Calculated properties

Within r2SCAN, Ca3Pt2In3 intermetallic [P31m] is found to have a lattice parameter a of 7.466 Å and a c lattice constant of 4.038 Å.

Cs3Bi2Cl9 [P321] was studied in HSE06, where its theoretical largest gap near EF equals 4.020 eV and its theoretical ε(lowest unoccupied) − ε(highest occupied) equals 4.020 eV. As measured, Cs3Bi2Cl9 (Pnma) has an optical gap of 3.02 eV (UV-vis absorption).